Computed values

PET-OMat-S (machine-learned potential) gives YRuRh2C [P4/mmm] a volume of 14.4 Å3/atom.

r2SCAN+D3(BJ) gives Ti2Mo2S5Te3 [P3m1] a volume of 21.2 Å3/atom.

PET-OMat-S (machine-learned potential) predicts that MgIrZn [Imma] has a volume of 16.1 Å3/atom.

r2SCAN+rVV10 gives Na2PbGeTe3Se [Cm] a volume of 29.4 Å3/atom.

DFT (PBEsol) predicts that YScAg2 [Fm-3m] has a volume of 21.2 Å3/atom.

r2SCAN+SOC predicts that FrYSe2 [R-3m] (-0.8% uniaxial strain along [11-20]) has a volume of 33.3 Å3/atom.

DFT (PBEsol) gives Mn2CoSn [F-43m] (remark: doubtful) a volume of 13.0 Å3/atom.

HISS gives zinc-blende InSb [F-43m] a volume of 34.4 Å3/atom. When it is measured, the volume is 33.85 Å³/atom (diffraction).

HSE06+D3(BJ) gives AuAsSe4 [P-1] a volume of 27.2 Å3/atom.

AM05 predicts that LaPd2Ga [R-3m] has a volume of 20.1 Å3/atom.

PET-OMat-S+D3(BJ) (machine-learned potential) predicts that RbHgInBr6 [P312] has a volume of 36.2 Å3/atom.

DFT (PBEsol) predicts that In5Ga2P3Sb4 [R3m] has a volume of 29.0 Å3/atom.

MS-PBEl gives MgLa2SiO6 [I4/m] a volume of 11.2 Å3/atom.

DFT-LDA gives Au2AsPS8 [C2] a volume of 21.6 Å3/atom.

revTPSS predicts that Ba2BeN2 [I4/mmm] (+0.75% uniaxial strain along [100]) has a volume of 20.4 Å3/atom.

HSE06 hybrid DFT gives Y2RuNiZn [Imm2] (+2% isotropic strain within the (001) plane) a volume of 19.6 Å3/atom.